Formula & Space group & Case & measured & Theory & Remark & Result \\
\hline
tetraphosphorus nonasulfide (P4S9) & P21/c & ε_[100] = +2%, uniaxial & unstrained P4S9 (P21/c): volume 25.03 Å³/atom (diffraction) & r2SCAN+D3(BJ) & - & volume per atom 25.1 Å3/atom \\
CuAl2-type AgIn2 & - & ε_[001] = -1.5%, uniaxial & - & PBEsol & doubtful: the k-mesh, or the interpolation on it, may be too coarse & strain-induced change in total energy 1.187 meV/atom; applied uniaxial stress (σ > 0 for tension) -0.647 GPa \\
barium lanthanum ruthenium oxide Ba2LaRuO6 & R-3 & ε_[0001] = +3%, uniaxial & - & r2SCAN & - & net magnetic moment μ 0.30 μ_B/atom \\
sodium manganese fluoride Na2MnF4 & Fmmm & - & - & PBEsol & - & electron effective mass m* 0.57 m_e \\
rubidium lithium nickel fluoride Rb2LiNiF6 & Fm-3m & (001)-layered antiferromagnetic order & - & r2SCAN & doubtful: it includes the strain energy of another functional's geometry & total energy minus that of the run with ferromagnetic starting moments -124.9 meV per Ni atom \\
Ga2Se2Te & I41md & +0.5% biaxial strain in the (100) plane & - & MS2 & - & harmonic mean of the directional hole effective masses 0.482 m_e; strain-induced change in total energy 0.193 meV/atom; average of the two in-plane principal stresses (tension taken as positive) 0.273 GPa \\
Ti4PtNiAl6 & Imm2 & +1% biaxial strain in the (001) plane & - & HSE06 & - & electronic density of states near the Fermi level (within about 0.4 eV) 0.467 states/eV per atom; strain-induced change in total energy 2.265 meV/atom; average of the two in-plane principal stresses (tension taken as positive) 2.236 GPa \\
Nb-Ni compound NbNi7 & Fm-3m & - & - & AM05 & - & net magnetic moment μ 0.07 μ_B/atom \\
In4Ga2AlP7 & R3m & - & - & PBEsol & without LO-TO splitting & top zone-centre optical mode 441 cm^-1 \\
Zr2GeAsTe2 & P-4m2 & - & - & HSE06+D3(BJ) & doubtful: it includes the strain energy of another functional's geometry & E_f -1.06 eV/atom \\
HfZr4Se5Te5 & P3m1 & -1.5% uniaxial strain along [1-100] & - & r2SCAN+rVV10 & - & electronic density of states near the Fermi level (within about 0.4 eV) 0.224 states/eV per atom; strain-induced change in total energy 1.755 meV/atom; applied uniaxial stress (σ > 0 for tension) -1.221 GPa \\
SbSe2 & P-3m1 & - & - & TASK & - & electronic density of states near the Fermi level (within about 0.2 eV) 0.525 states/eV per atom; mean Fermi speed 4.661 10⁵ m/s \\